DFT results

Q: What does SevenNet-l3i5 (machine-learned potential) give for tetragonal Sr2AgO4 (I4/mmm)?
A: The lowest zone-center optical phonon frequency (negative if imaginary) is 62.52 cm^-1.

Q: What does PET-MAD-S 1.6 (machine-learned potential) give for a (1 0 1)-oriented surface of C16 Zr2Rh (6.3 Å film)?
A: The surface energy per unit area is 1.88 J/m2.

Q: What does GGA-PBE give for monoclinic Hf2ZrS5Se (Cm) (remark: doubtful: it includes the strain energy of another functional's geometry)?
A: The formation energy is -1.59 eV atom⁻¹.

Q: What does PET-OMAD-S (machine-learned potential) give for Tl2ZnICl3 (P21)?
A: The transverse elastic wave velocity in the polycrystal is 0.808 km s⁻¹ and the Θ_D (elastic) is 86.26 K.

Task: estimate the GGA-PBEsol result for a (0 1 0)-oriented surface of monoclinic Si2CGe (Cm) (8.5 Å film).
Answer: electron affinity 4.88 eV

Experiment gives TaS2 (P63/mmc) a volume of 19.18 Å³/atom (diffraction).
Task: estimate the rVV10 result for 2H-tantalum disulphide (P6_3/mmc).
Answer: atomic volume 19.7 Å3/atom

Q: What does GGA-PBE give for rhombohedral CaRuN2 (R3m)?
A: The DOS within ~0.4 eV of E_F is 0.540 states/eV per atom.

Q: What does MACE-MPA-0 (machine-learned potential) give for the point defect Sn_Al (site 2 of 2) in rhombohedral InGaAl2O6 (R3) (1 in 8)?
A: The ΔE_sub is 4.57 eV.

Task: estimate the GGA-PBE result for the (11-20) surface of Cu2CdSn (P-6m2) (4.2 Å film).
Answer: work function Φ 4.18 eV

Task: estimate the GGA-PBEsol result for a (11-20)-oriented surface of trigonal Ga2PAs (P3m1) (3.9 Å film).
Answer: VBM depth below vacuum 5.66 eV

Task: estimate the r²SCAN result for the (010) surface of SrTaNO2 (Pmc21) (23.0 Å film).
Answer: electron affinity 3.91 eV

Task: estimate the LDA result for a 2D form of monoclinic Hf2VS3Te3 (Cm) (1 layer) (remark: doubtful).
Answer: calculated band gap E_g 0.00 eV

Measurements on SiC (P63mc) find a = 3.076, c = 5.058 Å (2H) and a density of 3.2 g/cm³ (2H wurtzite, single crystal, X-ray density, X-ray diffraction).
Task: estimate the GGA-PBE result for 2H-carborundum.
Answer: cell parameter a 3.092 Å, cell parameter along the c axis 5.074 Å, density 3.170 g/cm³, average nearest-neighbour interatomic distance 1.893 Å and average bond length from Si to its 4 closest atoms 1.896 Å

Task: estimate the HSE06 result for a (0 1 0)-oriented surface of orthorhombic aluminum orthoniobate (Cmmm) (9.7 Å film).
Answer: electron affinity 5.23 eV

Q: What does LDA give for a (0 1 0)-oriented surface of monoclinic Li2ScBiS4 (C2/m) (7.6 Å film)?
A: The VBM depth below vacuum is 5.58 eV.

Task: estimate the r²SCAN+rVV10 result for 2H-tungsten(IV) telluride.
Answer: atomic volume 25.7 Å3/atom

Q: What does GGA-PBEsol give for monoclinic HfZr7C5N3 (Cm)?
A: The DOS within ~0.4 eV of E_F is 0.231 states/eV per atom and the alloy formation enthalpy from the C2/m parent compounds HfZr7N8 and HfZr7C8 is -45.67 meV atom⁻¹.

Task: estimate the GGA-PBEsol result for a (11-20)-oriented surface of rhombohedral RuCoAl4 (R-3m) (8.1 Å film).
Answer: DOS within ~0.2 eV of E_F 0.607 states/eV per atom

Q: What does GFN1-xTB (tight binding) give for the point defect Si_Ge (q = 0) in tetragonal Si3CGe2 (I-4m2) (30-atom cell)?
A: The DOS within ~0.4 eV of E_F is 0.097 states/eV per atom.

Q: What does TPSS give for the (100) surface of Mg3Zn2O5 (C2/m) (4.3 Å film)?
A: The work function Φ is 5.07 eV.

Task: estimate the GGA-PBEsol result for cubic Ag3Pb (Fm-3m).
Answer: DOS within ~0.4 eV of E_F 0.230 states/eV per atom and highest phonon frequency at q = 0 for the cell used in the calculation 118.9 cm^-1

Task: estimate the GGA-PBEsol result for the point defect Sr_Rb in cubic CsRbNiF6 (F-43m) (1 in 4).
Answer: total magnetic moment per cell 1 μ_B and highest spin moment of any atom 0.180 μ_B

Experiment gives Cu2O (Pn-3m) an electron affinity of 3.1 eV (approximate value).
Q: What does PBE+rVV10L give for a (1 1 1)-oriented surface of cuprite (red copper oxide) (9.8 Å film)?
A: The electron affinity is 4.32 eV.

As measured, bulk ZnO (wurtzite, P63mc) has a band gap of 3.37 eV.
Task: estimate the r²SCANh+D4 result for a (10-10)-oriented surface of zinc monoxide (5.7 Å film).
Answer: calculated E_g^dir 2.552 eV

Task: estimate the HSE06@PBE result for a 2D form of rhombohedral PbSiCTe (R3m) (2 layers) (remark: doubtful).
Answer: VBM depth below vacuum 4.64 eV

Q: What does LDA give for monoclinic InGa3Se4 (Cm)?
A: The hole effective mass (harmonic mean over directions) is 0.173 m_0.

Task: estimate the rVV10 result for a film with its surfaces parallel to the (001) planes of tantalum disilicide (about 8 Å thick, with Ge for the outermost Si).
Answer: DOS within ~0.2 eV of E_F 0.616 states/eV per atom

Task: estimate the r²SCAN result for HfTiGeSiO8 (Pm).
Answer: formation energy -2.85 eV atom⁻¹

Task: estimate the LDA result for the (001) surface of CoCu2 (I4/mmm) (16.5 Å film) (remark: doubtful: it includes the strain energy of another functional's geometry).
Answer: surface energy per unit area 2.04 J/m2

Task: estimate the HSE06 result for a sheet of Zr2N2ClBr (R3m) (1 layer) (remark: doubtful).
Answer: VBM depth below vacuum 7.01 eV

Q: What does MS2 give for a sheet of MoSSe (Imm2) (1 layer)?
A: The VBM depth below vacuum is 5.70 eV.

Q: What does GGA-PBE give for a neutral Mg vacancy in MgBe4Au3 (R3) (32-atom cell)?
A: The DOS within ~0.4 eV of E_F is 0.238 states/eV per atom.